Crystal & Symmetry & Method & Result & measured \\
\hline
ReNbO₆ & R3 & r2SCAN+rVV10 & formation energy -2.19 eV/atom & - \\
Rb₂P₃ & Fmmm & r2SCAN+rVV10 & static dielectric constant 6.9 & - \\
TiSb₂O₅ & C2/c & r2SCAN & formation energy -2.06 eV/atom & - \\
AuSc₂Ge & Fm-3m & PBE & net magnetic moment 0.12 μB/atom & - \\
ZnBa₂I₂Cl₄ & Fmm2 & r2SCAN+rVV10 & volume 31.9 Å³/atom & - \\
MgMnB4 & Pbam & r2SCAN & largest atomic moment 1.71 μB; magnetisation 0.00 T; size of the spin polarisation at Fermi level 0.0 %; lead of parallel spins over the best other order -51 meV per magnetic atom & - \\
β-Cu₂BaS₂ & - & r2SCAN, at 300 K with vibrations & volume at 300 K with vibrations by r2SCAN 19.56 Å³ per atom & Cu2BaS2 (Pnma): volume 19.51 Å³/atom (diffraction) \\
PtLa₂O₂ & I4/mmm & HSE06 & theoretical band gap 1.25 eV & - \\
GaBa₂Ge₃F₂ & P-4m2 & PBEsol & formation energy -1.69 eV/atom & - \\
SbOF & Aem2 & r2SCAN+D4 & net magnetic moment 0.00 μB/atom & - \\
Tl2HfCl6 & Fm-3m & HSE06 & theoretical band gap 5.16 eV & - \\
TiMoS & P4/nmm & r2SCAN+D4 & formation energy -1.01 eV/atom & - \\